Simulation summary

* O4PtSn in I41md, temperature: 300: hybrid DFT (HSE06) lattice thermal conductivity along c at 300 K by the Boltzmann equation in HSE06 48.51 W/(m K)
* Cu2GaSc3 in P-3m1, (0001) surface: DFT (r2SCAN) work function 3.11 eV
* Al2Ca3P4 in C2/c: r²SCAN's bands fitted to HSE06's (with spin-orbit coupling) band gap of the bands used, in HSE06 with spin-orbit coupling 1.90 eV
* Al7GaO12 in R-3: DFT (r2SCAN) volume 8.6 Å³/atom
* C4MoTa4 in I4/m: r²SCAN+rVV10 spin polarisation of the current, negative for the minority spin 0.00 %, root-mean-square Fermi velocity 5.47 10⁵ m/s, lowest plasma frequency of any direction 3.32 eV, resistivity times mean free path 18.5 10⁻¹⁶ Ω m², resistivity times mean free path, along the best axis 15.8 10⁻¹⁶ Ω m², resistivity times mean free path, along the worst axis 27.6 10⁻¹⁶ Ω m²
* S3ScTb in Pnma: hybrid DFT (HSE06) (remark: 4f levels left out) calculated least direct gap 2.94 eV
* post-perovskite CaO3Pt: hybrid DFT (HSE06) lattice thermal conductivity along a at 300 K by the Boltzmann equation in HSE06 47.44 W/(m K), lattice thermal conductivity along b at 300 K by the Boltzmann equation in HSE06 11.50 W/(m K), lattice thermal conductivity along c at 300 K by the Boltzmann equation in HSE06 22.58 W/(m K), free path beyond which half of the heat is carried at 300 K by the Boltzmann equation in HSE06 47.7 nm, mean lattice thermal conductivity with one isotope of each element at 300 K by the Boltzmann equation in HSE06 27.58 W/(m K), share of the heat-carrying phonons' scattering that is by four-phonon collisions at 300 K by the Boltzmann equation in HSE06 4.9 %
* Cs2SiH6 in Fm-3m: DD-r²SCANH with spin-orbit coupling excess of the least direct gap over the band gap by DD-r2SCANH 0.39 eV
* TiGaGe in Cmcm: DFT (r2SCAN) coherence length without defects in r2SCAN 1131 nm, London penetration depth without defects in r2SCAN 51 nm, product of λ and the phonons' mean square energy in r2SCAN 210 meV², logarithmic mean energy of the phonons that couple 19.2 meV
* InSb2Te4 in R-3m: r²SCAN+rVV10, with independent particles film's extinction coefficient k at 193 nm 1.47, film's refractive index n at 193 nm 1.19
* La4Ga2Sn5 in P2/m: DFT (r2SCAN) density 6.81 g/cm³, energy above competing phases 10 meV/atom, cohesive energy 4.24 eV/atom, states at Fermi level 0.30 per eV per atom
* Ta2VO6 in P42/mnm: r²SCAN+U calculated Kane energy of the transition across the least direct gap 0.00 eV, calculated height of the onset of absorption above the band gap 0.21 eV, birefringence at 589 nm 0.644, refractive index at 589 nm 2.13
* GeSiTi in Cmcm: DFT (r2SCAN) volume 15.2 Å³/atom
* brownmillerite-type In2O5Sr2: strained cells' levels (r²SCAN, without spin-orbit coupling) electrons' deformation potential 2.6 eV
* BiCa in P63/mmc: r²SCAN+rVV10 bulk modulus 38 GPa
* Cu2SeSnTe3Zn in Cm: hybrid DFT (HSE06) (remark: with a line 91% as strong at 212 cm⁻¹) frequency of the strongest infrared line in HSE06 195 cm⁻¹
* Be4Ru in Cmcm, (021) surface: DFT (r2SCAN) surface energy 2.44 J/m2
* Cu2O2Sr in I41/amd: PBE0, of the electrons alone, at long wavelengths birefringence 0.037, refractive index 2.162
* CuGa3P2Se2 in Cmm2: hybrid DFT (HSE06) net magnetic moment 0.00 μB/atom
* ZrAsTe in Immm: DFT (r2SCAN) shear modulus 45 GPa, Young's modulus 111 GPa
* Bi3MgO6 in R-3, (21-34) surface: DFT (r2SCAN) (remark: perhaps lowered by a distortion) surface energy 0.27 J/m2
* PdSi3Sr2 in P6/mmm: DFT (r2SCAN) density 4.39 g/cm³, energy above competing phases -66 meV/atom, cohesive energy 4.32 eV/atom, states at Fermi level 0.33 per eV per atom
* O2Ti3 in R-3c, (01-12) surface: DFT (r2SCAN) surface energy 1.99 J/m2
* FO2Rb5 in Cmcm, (001) surface: DFT (r2SCAN) surface energy 0.18 J/m2
* Bi2GeO5 in Cmc21: hybrid DFT (HSE06) calculated least direct gap 3.87 eV, calculated band gap with spin-orbit coupling 3.59 eV, density 7.96 g/cm³, energy above competing phases 20 meV/atom; vs experiment: Bi2GeO5 (orthorhombic, Cmc21): optical gap = 3.35 eV (powder, nanostructure, from absorption edge near 370 nm, nanosheet microflowers, UV-vis diffuse reflectance)
* O4TiZn2 in C2/m: DFT (r2SCAN) volume 11.2 Å³/atom; vs experiment: O4TiZn2 (P4322): volume = 10.81 Å³/atom (diffraction)
* TaV2C in C2/m, spin-orbit: if heavy: the Boltzmann equation for a metal (on r²SCAN's electron-phonon coupling, with PBEsol's spin-orbit correction) phonon-limited resistivity at 300 K in r2SCAN, with any correction for spin-orbit coupling 16.01 μΩ cm, phonon-limited resistivity at 300 K along the best direction in r2SCAN, with any correction for spin-orbit coupling 7.96 μΩ cm, ratio of the highest to the lowest resistivity by direction in r2SCAN, with any correction for spin-orbit coupling 7.90, mean free path of electrons at 300 K in r2SCAN, with any correction for spin-orbit coupling 8.2 nm, Drude lifetime of the electrons at 300 K 17.0 fs, resistivity at 300 K of a square wire 8 nm wide in r2SCAN, with any correction for spin-orbit coupling 12.9 μΩ cm
* Al9Ca5 in R-3m: r²SCAN with the coupling to phonons Sommerfeld coefficient γ in r2SCAN 19.09 mJ/(mol K²)
* CsCu3TiSe4 in P2: r²SCAN+rVV10 net magnetic moment 0.00 μB/atom
* AgAlMg2Te4 in I-42m: AMSET without the carriers' screening of phonons (r²SCAN's bands fitted to HSE06's, with spin-orbit coupling) share of polar phonons in the pure crystal's scattering of holes at 300 K 94 %, ratio of the best axis's peak power factor with holes at 300 K by AMSET to the worst axis's at that doping 1.2, peak power factor with holes at 300 K by AMSET along the best axis 7.1 μW/(cm K²), conductivity with 10¹⁹ holes per cm³ at 300 K by AMSET 39 S/cm, mobility with 10¹⁹ holes per cm³ at 300 K by AMSET 24 cm²/(V s)
* N8Si5Sr2 in Pmn21: DFT (r2SCAN) density 3.90 g/cm³, energy above competing phases -48 meV/atom, cohesive energy 5.74 eV/atom
* OPb2Se in P4/nmm, (102) surface: DFT (r2SCAN) (remark: perhaps lowered by a distortion) surface energy 0.16 J/m2